Calculated properties

ZrHg (space group P4/mmm) | DFT (r2SCAN) | width of the hyperbolic range of photon energy 0.00 eV | chroma C* 3 | lightness L* 70 | redness a* 1 | yellowness b* -3 | least plasma energy over polarisations 4.13 eV
Au4RbSb4 (space group P4_2/nmc, tetragonal) | r²SCAN+rVV10 | formation energy -0.13 eV/atom
AgCdGaS3 (space group Cm) | hybrid DFT (HSE06) | calculated least direct gap 1.53 eV | calculated band gap with spin-orbit coupling 1.50 eV
In4Li3Y (space group R-3m, rhombohedral) | r²SCAN+rVV10 | formation energy -0.40 eV/atom
AsF6Tl (space group R-3, rhombohedral), (01-12) surface plane | r²SCAN+rVV10 | surface energy 0.24 J/m2
Ba4In2Se5Te2 (space group P4/mbm, tetragonal) | r²SCAN+rVV10 | volume 32.3 Å³/atom
Cu2Ta2O7 (space group P-1) | r²SCAN+U | calculated band gap 2.22 eV
AlGe2La (space group P-3m1, trigonal) | DFT (r2SCAN) | formation energy -0.62 eV/atom
Bi3LaNi4O12 (space group P1, triclinic) | r²SCAN+U | free path beyond which half of the heat is carried at 300 K by the Boltzmann equation in r2SCAN+U 18.1 nm | share of the heat-carrying phonons' scattering that is by four-phonon collisions at 300 K by the Boltzmann equation in r2SCAN+U 15.8 %
CuGaS4Sn (space group Imma, orthorhombic), temperature: 300 | r²SCAN+rVV10 | lattice thermal conductivity along c at 300 K by the Boltzmann equation in r2SCAN 5.43 W/(m K)
Sc3Se2S2 (space group C2/m) | DFT (r2SCAN) | density 3.98 g/cm³ | energy above competing phases 3 meV/atom | cohesive energy 5.39 eV/atom | states at Fermi level 0.29 per eV per atom
O5Ti3 (space group C2/m, monoclinic) | DFT (r2SCAN) | volume 11.5 Å³/atom; vs measured: volume = 10.93 Å³/atom (diffraction)
O4Rh2Sr (space group Pnma, orthorhombic) | hybrid DFT (HSE06) | calculated least direct gap 2.48 eV
ordered Ba0.5Ca0.5TiO3 (space group Amm2, orthorhombic) | r²SCAN with the gap of HSE06, with independent particles | film's extinction coefficient k at 633 nm 0.00 | film's refractive index n at 633 nm 2.14
α-Gd2Mo3O12, (010) surface plane | r²SCAN+U | surface energy 0.48 J/m2
zavaritskite (BiFO) | DFT (r2SCAN) | net magnetic moment 0.00 μB/atom